Simulation summary

| Compound | Space group | Method | Volume [Å³ per atom] | measured |
|---|---|---|---|---|
| Zr₃Rh | I4̄2m | r2SCAN | 20.6 | - |
| TmCrO₄ | I4₁/amd | r²SCAN+U | 12.7 | volume = 12.74 Å³/atom (diffraction) |
| ordered Cd₀.₆Zn₀.₄Te₀.₂Se₀.₈ | C2 | r²SCAN+rVV10 | 26.9 | - |
| In₃WO₇ | Cmcm | HSE06 | 12.7 | - |
| MnPd₁₉ | P4/mmm | r2SCAN | 14.9 | - |
| Nd4Hg3 | R-3 | r2SCAN | 28.5 | - |
| Co3Sn2 | Pnma | r2SCAN | 15.3 | - |
| BaSn₂ | P6₃/mmc | r2SCAN | 31.9 | BaSn2 (P-3m1): volume = 34.65 Å³/atom (293 K, diffraction) |
| Tm₆CoTe₂ | P6̄2m | r2SCAN | 25.2 | - |
| ordered Ga₀.₅Al₀.₅As₀.₅P₀.₅ | I2₁2₁2₁ | r2SCAN | 21.6 | - |
| Sc₂AlB₂ | Cmmm | r2SCAN | 13.5 | - |
| SrTa₄O₆ | P4/mmm | r2SCAN | 12.7 | - |
| AgAs3 | R-3m | r²SCAN+rVV10 | 19.4 | - |
| AgCd2AlS4 | Pmn21 | r²SCAN+rVV10 | 23.0 | - |
| ZrMn₆Ge₆ | P6/mmm | r2SCAN | 14.1 | volume = 14.27 Å³/atom (diffraction) |
| Ta₃CoAl₂C | Fd3̄m | r2SCAN | 13.7 | - |
| KSbP₂S₆ | P2₁ | r²SCAN+rVV10 | 24.4 | volume = 24.63 Å³/atom (293 K, diffraction) |
| Sc₂Au₂Sn | P4/mbm | r2SCAN | 20.4 | - |
| BaYCuSe₃ | Cmcm | r2SCAN | 25.9 | - |
| Tl₂Se₅ | C2/m | HSEsol | 27.0 | - |
| ThRu₂P₂ | Pnma | HSE06+D3 | 15.6 | - |
| Hf2CuGe2 | P4/mbm | r2SCAN | 16.9 | - |
| magnesium peroxide (MgO₂) | Pa3̄ | r2SCAN | 9.4 | - |
| Fe₁₀Al₆B | P3̄1m | r2SCAN | 12.2 | - |
| Cu₂ZnSnTe₂Se₂ | P1 | r²SCAN+rVV10 | 25.4 | - |
| Pr2HgO2 | I4/mmm | r2SCAN | 21.6 | - |
| CaIn2O4 | Pnma | r²SCANh | 12.5 | - |
| tetragonal CsN3 | I4/mcm | r2SCAN | 21.8 | - |
| MgFeO(BO₃) | Pnma | r²SCAN+U | 9.7 | - |
| kotulskite (PdTe) | P63/mmc | r2SCAN | 21.7 | volume = 21.17 Å³/atom (diffraction) |
| C6H2F4 | P21/c | r²SCAN+D4 | 11.2 | - |
| La3BiO6 | Ibca | HSE06 | 17.9 | - |